Relaxed structures from a DFT study of In2O3 (Ia-3) with P on 6.25% of the In sites (1.9×10²¹ cm⁻³); periodic array of neutral dopants, site beside 6 O, at the undoped r2SCAN lattice

They can include metastable forms, forms that only their symmetry keeps from distorting, and reference structures, such as a clean host or a free molecule. Many lattices were held, and may come from another functional.

A doped cell (15 In, 24 O and 1 P atoms), relaxed in r2SCAN on the undoped crystal's lattice:
40
Lattice="-5.0784 5.0784 5.0784 5.0784 -5.0784 5.0784 5.0784 5.0784 -5.0784" pbc="T T T"
In 2.888 5.079 -2.541
O 5.999 1.371 -1.29
O 4.127 3.618 -1.306
O 1.404 1.382 -1.042
O 3.725 6.396 -0.988
In 7.585 2.193 -0.003
In 2.462 2.881 0.008
In 5.06 5.041 0.021
O 1.441 6.519 1.022
O 3.16 1.169 1.274
O -1.028 1.392 1.348
O 0.972 3.738 1.345
O 1.415 -0.725 1.441
O 6.308 0.981 1.442
O 3.727 4 1.418
O -1.332 6.062 1.457
In -0.015 7.589 2.232
In 5.068 2.543 2.293
P 2.494 0.127 2.374
In 2.183 5.064 2.536
In -0.034 2.588 2.808
In 5.032 -2.486 2.863
O 1.426 0.983 3.299
O 6.458 -0.922 3.643
O -1.326 4.136 3.635
O 3.715 6 3.595
O 6.113 3.698 3.777
O 4.202 1.602 3.896
O 1.439 3.682 4.1
O 3.895 -1.556 4.386
In 5.049 0.037 5.035
In 2.59 2.218 5.08
In -2.488 2.874 5.06
In 0.022 4.975 5.125
O 1.389 -1.356 6.064
O 3.717 3.755 6.084
O 1.004 1.391 6.318
O -0.882 3.487 6.271
In 2.201 0.015 7.594
In -0.03 0.046 10.103

A doped cell (15 In, 24 O and 1 P atoms), relaxed in r2SCAN on the undoped crystal's lattice:
40
Lattice="-5.0784 5.0784 5.0784 5.0784 -5.0784 5.0784 5.0784 5.0784 -5.0784" pbc="T T T"
In 2.82 5.121 -2.478
O 6.088 1.373 -1.37
O 4.085 3.668 -1.42
O 1.569 1.479 -1.176
O 3.668 6.452 -1.024
In 5.07 5.079 -0.053
In 7.535 2.236 -0.04
In 2.556 2.86 -0.014
In -0.021 5.069 0.026
P 9.727 0.105 0.135
O 3.682 1.335 0.968
O 1.458 6.321 0.957
O -0.94 1.291 1.232
O 0.942 3.586 1.33
O 6.446 0.975 1.383
O 3.737 4.115 1.406
O -1.358 6.15 1.41
O 1.48 -1.198 1.61
In 5.083 2.519 2.196
In 0.049 7.597 2.196
In 2.907 -0.042 2.529
In 2.187 5.007 2.525
In 5.198 -2.501 2.854
In 0.02 2.523 2.884
O 1.341 0.959 3.604
O 6.209 3.483 3.612
O -1.276 4.128 3.612
O 6.405 -0.886 3.691
O 4.087 1.377 3.735
O 3.751 5.787 3.949
O 3.723 -1.454 4.096
O 1.455 3.708 4.104
In 2.531 2.169 5.039
In -2.569 2.898 5.085
In 0.009 5.06 5.063
O 3.702 3.967 5.881
O 1.407 -1.306 5.969
O 0.937 1.406 6.348
O -0.889 3.646 6.403
In 2.168 -0.022 7.642

A doped cell (In15PO24), relaxed in r2SCAN on the undoped crystal's lattice:
{"group": "C2", "cell": {"a": 14.364, "b": 10.157, "c": 10.157, "beta": 135.0}, "sites": [["In", "2a", 0, 0.4698, 0], ["In", "2b", 0, 0.0323, 0.5], ["In", "2b", 0, 0.5297, 0.5], ["In", "4c", 0.0202, 0.7472, 0.2688], ["In", "4c", 0.0267, 0.2527, 0.7725], ["In", "4c", 0.2462, 0.7473, 0.2345], ["In", "4c", 0.2462, 0.7525, 0.7396], ["In", "4c", 0.2463, 0.0072, 0.5275], ["In", "4c", 0.2463, 0.4935, 0.9671], ["O", "4c", 0.0893, 0.1097, 0.0039], ["O", "4c", 0.096, 0.9385, 0.1875], ["O", "4c", 0.1048, 0.8828, 0.4941], ["O", "4c", 0.1074, 0.3791, 0.7022], ["O", "4c", 0.1084, 0.628, 0.2043], ["O", "4c", 0.1223, 0.1588, 0.4897], ["O", "4c", 0.1238, 0.3502, 0.2692], ["O", "4c", 0.1267, 0.6475, 0.7602], ["O", "4c", 0.1402, 0.8333, 0.977], ["O", "4c", 0.1493, 0.3818, 0.0225], ["O", "4c", 0.1493, 0.106, 0.7892], ["O", "4c", 0.1526, 0.6077, 0.5194], ["P", "2a", 0, 0.0143, 0]]}

A doped cell (In15PO24), relaxed in r2SCAN on the undoped crystal's lattice:
{"group": "R-3", "cell": {"a": 14.364, "c": 8.796}, "sites": [["In", "9e", 0, 0.5, 0], ["In", "18f", 0.0162, 0.7785, 0.0173], ["In", "18f", 0.0693, 0.1736, 0.6482], ["O", "18f", 0.0044, 0.2692, 0.7434], ["O", "18f", 0.0129, 0.4822, 0.7495], ["O", "18f", 0.0585, 0.1203, 0.8911], ["O", "18f", 0.0623, 0.1663, 0.3941], ["P", "3a", 0, 0, 0]]}
